Calculated properties

With DFT (PBEsol), we obtain for Lu-doped wurtzite GaN with Lu on 33.3% of cation sites ((0001) film, +1% biaxial strain, one Ga₃₂Lu₁₆N₄₈ SQS) (remark: not checked against measurements) an a of 3.393 Å and a lattice parameter c of 5.208 Å.
With DFT (PBEsol), we obtain for a rutile cell of 16 TiO₂ formula units with 1 Ti replaced with Al and 1 Li inserted interstitially (lowest-energy configuration found, relaxed to zero stress, space group Cm, parent rutile axes with a ≤ b) (remark: not checked against measurements; the rutile cell can't hold a distortion that may lower it) a lattice constant a of 4.584 Å, a unit-cell dimension b of 4.644 Å, a c of 2.928 Å, a volume per formula unit of 31.17 Å3 and a largest departure of a unit-cell angle from 90° of 0.4 deg.
Calculations on rock salt-type Al₀.₆₇Sc₀.₃₃N:Lu (4.17% of cations) (stress-free, Al₃₀Sc₁₆Lu₂N₄₈ SQS supercell, one configuration) with DFT (PBEsol) (remark: not checked against measurements) yield an a of 4.245 Å.
Calculations on Ga-substituted polar orthorhombic ZrO₂ with Ga on 6.25% of cation sites and 1.56% of the O sites vacant to compensate it (stress-free, Zr₃₀Ga₂O₆₃ SQS supercell, one configuration) with hybrid DFT (HSE06) (remark: not checked against measurements) yield an a of 5.266 Å, a cell length b of 5.047 Å and a lattice parameter c of 5.077 Å.
Calculations on the (112̄0) 180° domain wall in wurtzite Al₀.₅₈₃Sc₀.₂₀₈Y₀.₂₀₈N (armchair-type inversion domain boundary, one disorder realization with 240 sites) with r²SCAN+rVV10 yield an a-axis length of the single-domain crystal of 3.362 Å and a unit-cell parameter c in the single-domain state of 5.075 Å.
Calculations on perovskite SrTiO3 with 1 Y for Ti and 1 interstitial H in 8 formula units (lowest arrangement found, stress-free, space group P1, pseudocubic axes a ≤ b ≤ c) with r²SCAN+rVV10 (remark: not checked against measurements) yield a lattice constant a of 3.898 Å, a unit-cell dimension b of 3.934 Å, a c of 4.055 Å, a volume per formula unit of 62.19 Å3, a mean interoctahedral B–X–B bond angle of 164.8 deg and a largest departure of a unit-cell angle from 90° of 0.2 deg.
Calculations on cubic LuPd₃ (space group Pm3̄m) with DFT (PBEsol) yield a lattice constant a of 4.018 Å. Experiment gives it a = 4.029 Å (diffraction).
Calculations on Heusler Au2ZrIn (space group Fm-3m) with DFT (r2SCAN) yield a lattice constant a of 6.770 Å. When it is measured, a = 6.73 Å (diffraction).
Calculations on hexagonal TlMo₃Te₃ (space group P6₃/m) with DFT (r2SCAN) (remark: without dispersion, so weakly bound layers or chains may lie too far apart) yield a lattice constant a of 9.703 Å and a c of 4.593 Å. Experimentally, TlMo3Te3 (P63/m) has a = 9.441 Å.
With r²SCAN+rVV10, we obtain for (La, Al) co-substituted perovskite SrTiO₃ (1 La on Sr sites and 1 Al on Ti sites per 4 formula units) (lowest arrangement found, (111) film at 0% biaxial strain, space group P1, pseudocubic axes a ≤ b ≤ c) (remark: not checked against measurements; for one orientation of the dopants) a lattice constant a of 3.856 Å, a unit-cell dimension b of 3.857 Å, a c of 3.882 Å, a volume per formula unit of 57.74 Å3, a mean interoctahedral B–X–B bond angle of 172.1 deg and a largest departure of a unit-cell angle from 90° of 0.3 deg.
With r²SCAN+rVV10, we obtain for SrHfO₃ with the perovskite structure (Pnma phase, (110) film biaxially strained by +2%, pseudocubic setting with a ≤ b) (remark: not checked against measurements) a lattice constant a of 4.083 Å, a unit-cell dimension b of 4.083 Å, a c of 4.157 Å, a volume per formula unit of 69.24 Å3, a mean interoctahedral B–X–B bond angle of 158.1 deg and a largest departure of a unit-cell angle from 90° of 2.1 deg.
Calculations on wurtzite AlN alloyed with Zn and Zr at 16.7% and 16.7% of the cation sites, respectively ((0001) film, 0% biaxial strain, one Al₃₂Zn₈Zr₈N₄₈ SQS) with DFT (r2SCAN) (remark: not checked against measurements) yield an a of 3.225 Å and a lattice parameter c of 5.072 Å.
Calculations on Ge-substituted polar orthorhombic ZrO₂ (6.25% of cation sites) with plane-by-plane dopant filling of adjacent cation planes normal to the Pca2_1 c axis (Zr₃₀Ge₂O₆₄ periodic cell, no epitaxial constraint, relaxed lattice) with DFT (LDA) (remark: not checked against measurements) yield an a of 5.226 Å, a cell length b of 5.002 Å and a lattice parameter c of 5.021 Å.
Calculations on wurtzite AlN alloyed with Zn and Ta at 8.33% and 4.17% of the cation sites, respectively (stress-free, Al₄₂Zn₄Ta₂N₄₈ SQS supercell, one configuration) with r²SCAN+rVV10 (remark: not checked against measurements) yield an a of 3.131 Å and a lattice parameter c of 5.009 Å.
Calculations on polar orthorhombic (Pca21) HfO2 with N on 1.56% of the anion sites and F on 1.56% of the anion sites (Hf₃₂O₆₂NF periodic cell, no epitaxial constraint, relaxed lattice) with r²SCAN+rVV10 (remark: not checked against measurements) yield an a of 5.232 Å, a cell length b of 5.023 Å and a lattice parameter c of 5.052 Å.
Calculations on AuSn2 (space group Pbca) (axes a < b < c) with DFT (r2SCAN) yield a lattice constant a of 6.947 Å, a unit cell dimension b of 7.071 Å and a c of 12.050 Å. As measured, it has a = 6.898, b = 7.011, c = 11.773 Å (diffraction, on the paper's own axes).
Calculations on Ca-substituted polar orthorhombic Hf₀.₅Zr₀.₅O₂ with Ca on 6.25% of cation sites and 3.12% of the O sites vacant to compensate it ((111) film, 0% biaxial strain, one Hf₁₅Zr₁₅Ca₂O₆₂ SQS) with DFT (LDA) (remark: not checked against measurements) yield an a of 5.196 Å, a cell length b of 5.005 Å and a lattice parameter c of 5.059 Å.
Calculations on h-BN-like Al₀.₇₅Sc₀.₂₅N with 16.7% La substitution on the cation sublattice, layers constrained to be planar (film constrained in plane to the (0001) net of the wurtzite phase, equibiaxial strain -1%, alloy modeled by one Al₂₈Sc₁₂La₈N₄₈ SQS) with DFT (LDA) (remark: not checked against measurements) yield an a of 3.307 Å and a lattice parameter c of 4.881 Å.
With RPBE, we obtain for cubic Li₂PtGa (space group F4̄3m) a lattice constant a of 6.132 Å. In the lab, Li2PtGa (F-43m) shows a = 6.069 Å (diffraction).
With DFT (r2SCAN), we obtain for tetragonal YNi₂P₂ (space group I4/mmm) a lattice constant a of 3.863 Å and a c of 9.333 Å. Experimentally, it has a = 3.859, c = 9.332 Å (powder).
Calculations on NaCl-type GaN with 8.33% Ca and 8.33% Si substitution on the cation sublattice (stress-free, Ga₄₀Ca₄Si₄N₄₈ SQS supercell, one configuration) with DFT (PBEsol) (remark: not checked against measurements) yield an a of 4.270 Å.
Calculations on Sr2Rh5B4 (space group Fmmm) (axes a < b < c) with DFT (r2SCAN) yield a lattice constant a of 5.541 Å, a unit cell dimension b of 10.062 Å and a c of 11.254 Å. In the lab, it shows a = 5.537, b = 10.006, c = 11.625 Å (diffraction, on the paper's own axes).
Calculations on zinc blende Ga0.75Sc0.25N with B on 16.7% of the cation sites (stress-free, one quasi-random Ga28Sc12B8N48 cell) with DFT (LDA) (remark: not checked against measurements) yield an a of 4.428 Å.
With DFT (r2SCAN), we obtain for h-BN-like AlN with 16.7% Lu substitution on the cation sublattice, layers constrained to be planar (film constrained in plane to the (0001) net of the wurtzite phase, equibiaxial strain +2%, alloy modeled by one Al₄₀Lu₈N₄₈ SQS) (remark: not checked against measurements) an a of 3.276 Å and a lattice parameter c of 4.472 Å.
With DFT (LDA), we obtain for polar o-HfO₂ (Pca21) with 12.5% Y on the cation sublattice in adjacent-site clusters and 3.12% compensating vacancies on the O sublattice (Hf₂₈Y₄O₆₂ periodic cell, no epitaxial constraint, relaxed lattice) (remark: not checked against measurements) an a of 5.176 Å, a cell length b of 5.025 Å and a lattice parameter c of 5.057 Å.
With DFT (PBEsol), we obtain for In,Ta-codoped polar orthorhombic HfO₂ (Pca2₁) with 3.12% In and 3.12% Ta on the cation sites (stress-free, Hf₃₀InTaO₆₄ SQS supercell, one configuration) (remark: not checked against measurements) an a of 5.230 Å, a cell length b of 5.017 Å and a lattice parameter c of 5.043 Å.
With r²SCAN+rVV10, we obtain for layered hexagonal (held flat) AlN with Mg on 4.17% of the cation sites and Si on 4.17% of the cation sites (stress-free, one quasi-random Al44Mg2Si2N48 cell) (remark: not checked against measurements) an a of 3.292 Å and a lattice parameter c of 4.136 Å.
Calculations on Al₀.₇₅Sc₀.₂₅N:Zn (rock salt, 18.8 cation% Zn, 6.25% of N sites vacant for charge compensation) (stress-free, Al₂₇Sc₁₂Zn₉N₄₅ SQS supercell, one configuration) with DFT (r2SCAN) (remark: not checked against measurements) yield an a of 4.234 Å.
Calculations on tetragonal Hg₂Cd (space group I4/mmm) with DFT (PBEsol) (remark: the lattice has imaginary phonons at 295 K in one or more functionals) yield a lattice constant a of 3.950 Å and a c of 8.605 Å. In the lab, Hg2Cd (I4/mmm) shows a = 3.966, c = 8.607 Å (MoSi2 type).
Calculations on rock salt AlN with Zn on 16.7% of the cation sites and Ta on 8.33% of the cation sites (stress-free, one quasi-random Al36Zn8Ta4N48 cell) with DFT (PBEsol) (remark: not checked against measurements) yield an a of 4.139 Å.
Calculations on hexagonal CaGa₂ (space group P6₃/mmc) with DFT (r2SCAN) yield a lattice constant a of 4.444 Å and a c of 7.363 Å. Experimentally, it has a = 4.471, c = 7.392 Å (Guinier powder XRD).
With DFT (r2SCAN), we obtain for hexagonal Ta₃AlC₂ (space group P6₃/mmc) a lattice constant a of 3.088 Å and a c of 19.188 Å. Measurements on it find a = 3.09, c = 19.16 Å.